Simulation summary

CoFeB$_2$ in Pmc2$_1$ (under biaxial strain of -3.6% in the (001) plane) was studied in PBEsol, where its volume equals 7 Å³/atom.
AlB$_3$N$_4$ in Imm2 (under 4.5 GPa pressure) was studied in PET-OMat-S+D3(BJ) (machine-learned potential), where its volume equals 9 Å³/atom.
Measurements on BP (F-43m) find a volume of 11.68 Å³/atom (diffraction). Within GFN1-xTB (tight binding), cubic boron phosphide is found to have a volume of 12 Å³/atom.
Within PBE, FeScSi$_3$ in Cmmm is found to have a volume of 16 Å³/atom.
D022 hafnium trialuminide was studied in r2SCAN+rVV10, where its volume equals 17 Å³/atom.
BiLi$_2$SbS$_4$ in Pmma (under 1.5 GPa pressure) was studied in PBE, where its volume equals 21 Å³/atom.
Ni$_2$CrMo in P4/mmm (under biaxial strain of -2.4% in the (001) plane) was studied in PBE (remark: doubtful), where its volume equals 12 Å³/atom.
When Ru (P63/mmc) is measured, the volume is 13.57 Å³/atom (diffraction). ruthenium was studied in EAM (force field), where its volume equals 14 Å³/atom.
SrMn2P2 in P-3m1 was studied in r2SCAN+rVV10 (remark: doubtful: it relaxed to a cell whose proportions differ from the given one's by over 8%), where its volume equals 22 Å³/atom.
ordered Hf$_{0.25}$Zr$_{0.75}$O$_2$ in I$\bar{4}$2m (under 6 GPa pressure) was studied in PBEsol, where its volume equals 11 Å³/atom.
Within PET-OMat-S+D3(BJ) (machine-learned potential), cadmium aluminate in I$\bar{4}$ (under 4 GPa pressure) is found to have a volume of 13 Å³/atom.
Within Stillinger-Weber (force field), ordered ZnSe$_{0.5}$Te$_{0.5}$ in R3m is found to have a volume of 26 Å³/atom.